- WTa2S2Se2Te2 (P3m1): DFT-r2SCAN (remark: doubtful: it includes the strain energy of another functional's geometry) energy of formation -0.6 eV/atom
- cubic caesium silver bismuth chloride: DFT-PBEsol density 4.344 g/cm³, mean distance to the nearest neighbour 2.873 Å, lattice constant a 10.67 Å, mean distance from the Bi site to its 6 nearest neighbours 2.696 Å; vs measured: a = 10.775 Å (powder X-ray diffraction at room temperature)